MgP2O6 (space group P-31m, trigonal) | PBEsol | mean electron effective mass 0.45 electron masses
AgRuAu2 (space group I-4m2, tetragonal) | OFR2 | net magnetic moment 0.47 μB per atom
In2GaAlSbP3 (space group P1) | PBEsol | formation energy -0.25 eV per atom
NiRhAl3 (space group Cmcm) | mBEEF | volume 13.0 Å³ per atom
Na2CdGeS4 (space group I-42m) | PBEsol | density 3.595 g/cm³ | mean distance to the nearest neighbour 2.465 Å | lattice constant a 7.173 Å | lattice constant c 6.450 Å | mean distance from S to its 2 nearest neighbours 2.402 Å
BaAuSeF (space group P4/nmm, tetragonal) | DD-RSH-CAM | calculated band gap 1.51 eV
FePSe (space group Pmn21, orthorhombic) | HISS (remark: doubtful: it relaxed to a cell whose proportions differ from the given one's by over 8%) | calculated band gap 0.23 eV
HfScCu (space group P4/nmm, tetragonal) | vdW-DF2 | density of states within about 0.2 eV of the Fermi level 1.310 states/eV per atom
FeCd2Ag (space group P4/mmm), +3% biaxial strain in the (001) plane | r2SCAN (remark: doubtful: the differences between the cells may be largely numerical noise or rounding; without LO-TO splitting) | highest zone-center phonon frequency 192 cm⁻¹
ScBSe3 (space group R-3c) | PBEsol | static dielectric constant 18.9
Cu2SiO3 (space group Imm2) | PET-OMat-S (machine-learned potential) (remark: without LO-TO splitting) | highest zone-center phonon frequency 922 cm⁻¹
In4AlGaP4Sb2 (space group P1) | PET-OMAD-S (machine-learned potential) | lowest optical phonon at the zone centre (negative if imaginary) 17.72 cm⁻¹
Na2PdH6 (space group Fm-3m, cubic), +2% strain applied along the [001] axis | r2SCAN | energy relative to the unstrained cell 0.504 meV/atom | uniaxial stress, positive in tension 0.759 GPa
ordered Mg0.5Hg0.5Te (space group P-4m2, tetragonal) | B3LYP+SOC (remark: without LO-TO splitting) | highest zone-center phonon frequency 239 cm⁻¹
Ba6Bi3IBr2 (space group C2/m), on the lattice of Sr6Bi3IBr2 | SevenNet-l3i5 (machine-learned potential) (remark: without LO-TO splitting) | highest zone-center phonon frequency 120 cm⁻¹
Ni3Sb (space group Pm-3m, cubic) | r2SCAN | volume 12.6 Å³ per atom [measured: Ni3Sb (Pmmn): volume 13.02 Å³/atom (diffraction)]